{"compound": "zirconium diselenide (ZrSe2)", "space_group": "P-3m1, #164", "system": "uniaxial strain ∥ [11-20]: -1.5%", "measured": "unstrained ZrSe2 (P-3m1): smallest direct gap 1.61 eV", "method": "DFT-HSE06", "remark": "doubtful: the step to a band edge, which was taken from another method's bands, may not hold here", "calculated Eg (direct) [eV]": 1.614}